{"compound": "CaLa2Zn", "space_group": "P4/mmm", "system": "neutral Zn vacancy, 32-atom cell, from the pure elements", "method": "rev-vdW-DF2", "remark": "doubtful: it includes the strain energy of another functional's geometry", "formation energy E_f [eV]": 1.64}
{"compound": "LaCoPoO6", "space_group": "P312", "method": "r2SCAN", "cell volume per atom [Å3/atom]": 13.6}
{"compound": "InClBr2", "space_group": "C2", "method": "LDA", "calculated band gap [eV]": 2.52}
{"compound": "hafnium tin antimonide Hf5SnSb2", "space_group": "I4/mcm", "system": "(101) face, film 7.5 angstroms in thickness", "method": "PBEsol", "E_vac − EF [eV]": 3.93}
{"compound": "orthorhombic antiperovskite Ba3GeO", "lab value": "optical gap 0.58 eV (at an unstated temperature, by diffuse reflectance, on a polycrystal)", "method": "HSE06", "calculated minimum direct band gap [eV]": 0.717}
{"compound": "V3B2", "space_group": "P4/mbm", "method": "r2SCAN-L", "DOS near EF (about ±0.4 eV) [states/eV per atom]": 0.394}
{"compound": "Ti-Al compound Ti4Al3", "space_group": "P6_3/m", "method": "SG4", "calculated band gap [eV]": 0.00}
{"compound": "(010) Ga3Al2NP4 surface", "space_group": "Cm", "system": "film 7.5 angstroms in thickness", "method": "PBEsol+D3(BJ)", "electron affinity [eV]": 4.00}
{"compound": "BaSr4Ca", "space_group": "Amm2", "method": "PET-OMAD-S (machine-learned potential)", "formation energy per atom [eV per atom]": 0.02}
{"compound": "aluminum gallium lead bromide AlGaPbBr6", "space_group": "R3", "method": "LDA", "incompressibility [GPa]": 21}
{"compound": "Bi4SeTe5", "space_group": "C2/m", "system": "(010) surface, 8.7 Å film", "method": "LDA", "electron affinity [eV]": 4.87}
{"compound": "vanadium palladium silver sulfide V2PdAgS4", "space_group": "P-3m1", "system": "(11-20) face, film 7.8 angstroms in thickness", "method": "r2SCAN", "remark": "doubtful", "surface energy σ [J/m2]": 0.96}
{"compound": "MgInAlO4", "space_group": "Cm", "system": "Cd substituting for Al (4-fold site), 1 in 4", "method": "PBEsol", "net spin magnetic moment per cell [μ_B]": 0.937, "maximum local spin moment [μ_B]": 0.137}
{"compound": "(11-20) Ga3Al2P4Sb surface", "space_group": "R3m", "system": "film 3.9 angstroms in thickness", "method": "r2SCAN+SOC", "VBM depth below vacuum [eV]": 5.74}
{"compound": "Sr-Ca-Sn compound SrCaSn", "space_group": "P31m", "system": "neutral missing tin atom (v_Sn) (next to 6 Ca and 3 Sr), 27-atom host supercell, chemical potentials taken from the elemental phases", "method": "r2SCAN", "formation energy E_f [eV]": 3.71}
{"compound": "Ti-Pd-Zn compound TiPd3Zn2", "space_group": "P4/mmm", "system": "(101) face, film 11.0 angstroms in thickness", "method": "HSE03", "calculated band gap [eV]": 0.00}